DFT results

PBE0 run on CsHoZnTe3 in Cmcm finished: average volume per atom = 36.9 Å³/atom; vs experimental value: volume 35.31 Å³/atom (153 K, diffraction)
revPBE+D3 run on BaLa2In2Se7 in Pbam, #55 finished: average volume per atom = 26.8 Å³/atom
revPBE+D3 run on MgZn2-type ScOs2 finished: average volume per atom = 16.2 Å³/atom
r²SCANh run on orthorhombic LuFeO3 in Pnma, #62 finished: average volume per atom = 10.9 Å³/atom; vs experimental value: volume 10.94 Å³/atom (diffraction)